{"formula": "tin(IV) oxide (SnO2)", "sg": "Ibam, No. 72", "xc": "DFT (r2SCAN)", "mean atomic volume [Å3/atom]": 17, "expt.": "SnO2 (P42/mnm): volume 11.92 Å³/atom (diffraction)"}
{"formula": "SrAuH3", "sg": "R3m, No. 160", "xc": "DFT-PBEsol", "remark": "doubtful: the cell is unstable against strain in DFT", "single-crystal elastic constant C11 [GPa]": 81.06, "single-crystal elastic constant C12 [GPa]": 30.01, "single-crystal elastic constant C13 [GPa]": 21.68, "single-crystal elastic constant C33 [GPa]": 41.00}
{"formula": "Cu3Sn", "sg": "P63/mmc, No. 194", "case": "+3% biaxial strain in the (11-20) plane", "xc": "LDA (VWN)", "DOS near E_F (about ±0.2 eV) [states/eV per atom]": 0.281}
{"formula": "PtCu2Al", "sg": "P2/m", "xc": "hybrid DFT (HSE06)", "theoretical electronic band gap [eV]": 0.0}
{"formula": "RuPt2", "sg": "I4/mmm", "xc": "DFT-PBEsol", "DOS near E_F (about ±0.2 eV) [states/eV per atom]": 1.346, "mean Fermi velocity ⟨v_F⟩ [10⁵ m/s]": 4.144, "free-carrier plasma energy averaged over all directions [eV]": 7.434, "in-plane Drude plasma frequency [eV]": 7.876, "intraband plasma frequency ω_p (E ∥ c) [eV]": 6.458, "direction-averaged resistivity scaling figure of merit (ρ_0λ) [10⁻¹⁶ Ω m²]": 4.613}
{"formula": "dipotassium ditelluride (KTe)", "sg": "Pbam, No. 55", "case": "-0.8% biaxial strain in the (001) plane", "xc": "DFT (LDA)", "mean atomic volume [Å3/atom]": 32, "expt.": "unstrained KTe (P63/mmc): volume 42.70 Å³/atom (diffraction)"}
{"formula": "Sn", "sg": "Cmcm", "xc": "PET-OMAD-S (machine-learned potential)", "lowest ω_opt(Γ) (< 0 if imaginary) [1/cm]": 15.74}
{"formula": "ditantalum pentoxide (Ta2O5)", "sg": "Cmmm, No. 65", "case": "+1.5% shear strain between [001] and [100]", "xc": "DFT (r2SCAN)", "strain energy per atom [meV/atom]": 0.654, "shear stress component [GPa]": 1.014}